{"compound": "MoN", "space_group": "P63/mmc", "method": "optB88-vdW", "DOS within ~0.2 eV of E_F [states/eV per atom]": 0.390}
{"compound": "TiO2(B)", "space_group": "C2/m", "experiment": "TiO2 (P42/mnm): volume = 10.39 Å³/atom (diffraction)", "method": "rigid-ion Morse (force field)", "remark": "doubtful: it relaxed to a cell whose proportions differ from the given one's by over 8%", "volume per atom [Å^3/atom]": 12}
{"compound": "Mg5S3Se2", "space_group": "R3m, #160", "method": "MACE-MPA-0 (machine-learned potential)", "K_0 [GPa]": 51}
{"compound": "Ag2Mn2AsSb", "space_group": "P4mm, #99", "method": "PBEsol", "volume per atom [Å^3/atom]": 18}
{"compound": "FeS2 (iron disulfide)", "space_group": "Pnnm, #58", "system": "keeping the FeSe2 lattice", "experiment": "FeS2 (Pnnm): bulk modulus = 146.5 GPa (powder, high-pressure X-ray diffraction)", "method": "PBE", "K_0 [GPa]": 43}
{"compound": "Ba2Zr2Pt3O8", "space_group": "I4/mmm", "method": "LDA", "calculated energy band gap [eV]": 0.0}
{"compound": "VFe2Al", "space_group": "Fm-3m", "system": "-4.5% uniaxial strain along [001]", "method": "PET-OMat-S (machine-learned potential)", "remark": "without LO-TO splitting", "highest optical phonon frequency at Γ [cm^-1]": 415}
{"compound": "SiO2 (silica)", "space_group": "P2_13, #198", "experiment": "volume = 15.29 Å³/atom (diffraction)", "method": "LDA", "volume per atom [Å^3/atom]": 13}